First-principles data

## VRu4Be3 in Im-3m, No. 229
DFT (LDA) results
density ρ: 9.10 g/cm³
total DOS at the Fermi energy: 0.67 per eV per atom

## Fe2ReAl in P4/mmm
DFT-r2SCAN results
magnetic moment per atom: 0.00 μ_B/atom

## MnPd2Cu in Fm-3m
DFT-r2SCAN results
magnetic moment per atom: 1.16 μ_B/atom

## Cu3NbTe3S in R3m, No. 160
r2SCAN+rVV10 results
volume per atom: 24.4 Å3/atom

## MgC2 (magnesium dicarbide) in P4_2/mnm, No. 136
DFT-r2SCAN results
magnetic moment per atom: 0.00 μ_B/atom

## elpasolite-type (NH4)2NaFeF6
DFT-r2SCAN results
density ρ: 2.46 g/cm³
atomisation energy per atom: 3.74 eV/atom

## MnWO4 in C2
r2SCAN+U results
volume per atom: 13.6 Å3/atom
experiment: MnWO4 (P2/c): volume = 11.53 Å³/atom (diffraction)

## MgZnO2 in P4/mmm, No. 123
DFT-HSE06 results
calculated direct gap E_g^dir: 4.70 eV
experiment: MgZnO2 (alloy, P63mc): band gap = 4.5 eV (film)

## Sr2CoH5 in I4mm, No. 107
DFT-PBE results
volume per atom: 13.0 Å3/atom

## Cs3FeCl5 in Cmcm, No. 63
r2SCAN+U results
density ρ: 3.62 g/cm³
formation energy ΔE_cp relative to the most competing phases: 53 meV atom⁻¹

## LiBa2AuP2 in P-6m2, No. 187
DFT-HSE06 results
calculated direct gap E_g^dir: 0.38 eV

## K2C7N10 in P1, No. 1
r2SCAN+rVV10 results
magnetic moment per atom: 0.00 μ_B/atom

## AuTe2Br in Cmcm, No. 63
DFT-HSE06 results
calculated E_gap: 0.25 eV

## Na2Au in Pnma, No. 62
DFT-r2SCAN results
volume per atom: 26.4 Å3/atom
experiment: Na2Au (I4/mcm): volume = 25.31 Å³/atom (diffraction)

## K2PdS2 in Immm, No. 71
DFT-r2SCAN results
volume per atom: 24.2 Å3/atom

## PbSn2Br6 in C2/m, No. 12
r2SCAN+rVV10 results
density ρ: 5.37 g/cm³
formation energy ΔE_cp relative to the most competing phases: 13 meV atom⁻¹
atomisation energy per atom: 3.00 eV/atom